Crystal; Symmetry; System; Method; Remark; Result; observed
In2Mg3Se6; R3; -; AMSET without the carriers' screening of phonons (r²SCAN's bands fitted to HSE06's, with spin-orbit coupling); -; "n-type carrier mobility at 600 K computed with AMSET 54 cm²/(V s); (S²σ)_max (n-type, T = 600 K, AMSET) 3.1 μW/(cm K²); AMSET-predicted Seebeck coefficient α at 600 K for 10¹⁹ cm⁻³ electron doping -198 μV K⁻¹; maximum n-type thermoelectric figure of merit at 600 K for an assumed κ_L 0.16; AMSET electron mobility along the second-best axis at 600 K 58 cm²/(V s); Fröhlich scattering rate for electrons in the pristine material at 600 K 140.2 per ps"; -
Ba2ZnSb2; Ibam; (130) surface; r²SCAN; -; E_surf 0.45 J/m2; -
Sb2OS2; P4/nmm; -; G0W0 with spin-orbit coupling; -; theoretical band gap E_g 0.17 eV; -
Bi3SbO7; P-1; -; AMSET without the carriers' screening of phonons (r²SCAN's bands fitted to HSE06's, with spin-orbit coupling); -; "n-type carrier mobility at 900 K computed with AMSET 1 cm²/(V s); (S²σ)_max (n-type, T = 900 K, AMSET) 2.1 μW/(cm K²); AMSET-predicted Seebeck coefficient α at 900 K for 10¹⁹ cm⁻³ electron doping -477 μV K⁻¹; maximum n-type thermoelectric figure of merit at 900 K for an assumed κ_L 0.18; AMSET electron mobility along the second-best axis at 900 K 1 cm²/(V s); Fröhlich scattering rate for electrons in the pristine material at 900 K 886.8 per ps"; -
Nb2Te2Se; C2/m; (100) surface; r²SCAN+rVV10; -; WF 4.62 eV; -
Ti2CoSe4; C2/m; -; r²SCAN+DMFT at 600 K with no U on the anions and a fixed double counting; -; "daylight transmittance of a 10 nm film of the metal from dynamical mean-field theory 43 %; theoretical paramagnetic-state gap in the dynamical mean-field theory calculation of optical properties 0.0 eV; ∫σ_DMFT(ω)dω/∫σ_band(ω)dω for ħω below 0.5 eV 64 %; absorption coefficient at a wavelength of 5000 nm from dynamical mean-field theory 20.2 per μm; DMFT reflectance at 5000 nm 80 %; DMFT solar absorptance of a flat surface 61.1 %"; -
LuNd3; Pm-3m; -; r²SCAN; -; enthalpy of formation 0.03 eV/atom; -
NiZnF6; R-3; -; HSE06; -; theoretical band gap E_g 3.70 eV; -
Sr3GeO; Pnma; -; HSE06; -; "theoretical smallest direct gap 0.78 eV; bandgap calculated with spin–orbit coupling (SOC) 0.74 eV"; -
TbRhO3; Pnma; -; r²SCAN+rVV10; -; V/N 11.3 Å3/atom; volume = 11.51 Å³/atom (294 K, diffraction)
Ag3HfTe4; P-43m; -; r²SCAN; -; "mean free path above which phonons carry half of the heat at 300 K (Boltzmann transport, r²SCAN) 36.2 nm; fractional four-phonon contribution to the inverse lifetime of heat-carrying phonons at 300 K from Boltzmann transport theory at the r2SCAN level 24.5 %"; -
TbAg3Te3; R-3; -; r²SCAN+rVV10; -; K_0 43 GPa; -
AlTi4C2(023) surface; Cmcm; -; r²SCAN; -; WF 3.73 eV; -
ZnCoLa3; C2/m; -; r²SCAN; -; net magnetization 0.00 μB/atom; -
WC-type MoC; -; -; r²SCAN, from the optical spectrum; -; ħω_p (Drude) 4.17 eV; -
rutile GeO2; P42/mnm; -; HSE06; -; ε(0) 12.9; static permittivity = 14.5 (single crystal, in the basal plane, infrared reflectance)
V2CaO6; C2/m; -; r²SCAN+U; without LO-TO splitting; top zone-centre optical mode 1001 cm⁻¹; highest zone-centre phonon = 958 cm⁻¹ (powder, Raman spectroscopy)
KNdC2O6; Pmn21; -; HSE06; 4f levels left out; "theoretical smallest direct gap 6.50 eV; bandgap calculated with spin–orbit coupling (SOC) 6.30 eV"; -
Ni13Ti3; P-6m2; -; r²SCAN; -; net magnetization 0.20 μB/atom; -
o-MnDyO3; -; -; r²SCAN+U; -; K_0 177 GPa; bulk modulus = 192 GPa (orthorhombic, synchrotron XRD)
pyrite-type CdS2; Pa-3; -; HSE06; -; V/N 21.4 Å3/atom; -
ZrCl2; P63/mmc; -; HSE06+D3; -; theoretical band gap E_g 1.32 eV; -
ZnMg2Te3; Cc; -; r²SCAN; -; "r2SCAN electron-phonon coupling constant λ at a doping of 0.1 holes per atom 0.48; Allen–Dynes log-average phonon frequency (0.1 holes/atom, r2SCAN) 6.0 meV; superconducting T_c from an anisotropic r2SCAN calculation at a hole concentration of 0.1 per atom 0.5 K; superconducting T_c at 0.1 holes/atom (r2SCAN) 0.5 K"; -
Pt3RhSb8; P2/m; -; r²SCAN+rVV10; -; V/N 23.2 Å3/atom; -
Cs3Ni2F7; I4/mmm; -; r²SCAN+U; -; K_0 47 GPa; -
Co3Te8(10-11) surface; R-3; -; r²SCAN+rVV10; -; E_surf 0.63 J/m2; -
Bi2O2S; Pnnm; temperature: 300; PBEsol; -; "largest principal value of the PBEsol BTE lattice thermal conductivity tensor at 300 K 2.65 W m-1 K-1; average lattice thermal conductivity of the isotopically pure crystal at 300 K (BTE, PBEsol) 2.27 W m-1 K-1; proportion of heat-carrying phonon scattering caused by 4-phonon interactions at 300 K (Peierls-Boltzmann equation, DFT-PBEsol) 18.9 %; mean free path at which the normalised cumulative κ_ph reaches 0.5 at 300 K in PBEsol BTE calculations 3.0 nm; a-axis lattice thermal conductivity at 300 K (BTE, PBEsol) 2.65 W m-1 K-1; lattice thermal conductivity along the b axis at 300 K from the Boltzmann transport equation with PBEsol 1.52 W m-1 K-1"; -
Ca3Ti5O12; R-3c; -; derived from Berry phases for the Born charges (r²SCAN+U); -; maximum principal value of the titanium Born effective charge tensor 5.29 e; -
ZrHfC; C2/m; -; the Boltzmann equation for a metal (on r²SCAN's electron-phonon coupling, with PBEsol's spin-orbit correction); -; "r2SCAN electron mean free path at 300 K, including any spin-orbit correction 5.1 nm; resistivity due to electron-phonon scattering at 300 K 32.22 uOhm cm; r2SCAN square-wire resistivity ρ (w = 8 nm, T = 300 K, any SOC correction included) 42.2 uOhm cm; electron Drude lifetime τ_D at T = 300 K from r2SCAN, with spin–orbit correction if any 10.2 fs; ρ_max/ρ_min over directions (r2SCAN, SOC-corrected where applicable) 1.95; electrical resistivity due to phonon scattering at 300 K in the direction of highest conductivity (r²SCAN plus any spin-orbit coupling correction) 26.66 uOhm cm"; -
TaNd3O7(110) surface; Cmcm; -; r²SCAN+rVV10; -; E_surf 1.31 J/m2; -
Fe2Mn13; P-1; -; r²SCAN+DMFT at 600 K with a fixed double counting, paramagnetic, with an assumed rate for phonons; -; "DMFT-calculated specific electrical resistance at 600 K 114 uOhm cm; Seebeck coefficient S of the paramagnetic phase at T = 600 K from DMFT -4 μV K⁻¹"; -
orthorhombic Cu2BaS2; -; ion: Cu, by: vacancy, directions: 1; a search for hops corrected in HSE06 (with a learned potential, which alone relaxed some or all structures); -; V_Cu hopping barrier E_mig for the easiest percolating pathway at the HSE06 level 0.26 eV; -